Calculated properties

Calculations on CuBr-IV with PET-OMat-S+D3(BJ) (machine-learned potential) yield an average volume per atom of 20.5 Å3/atom. Measurements on CuBr (F-43m) find a volume of 23.09 Å³/atom (diffraction).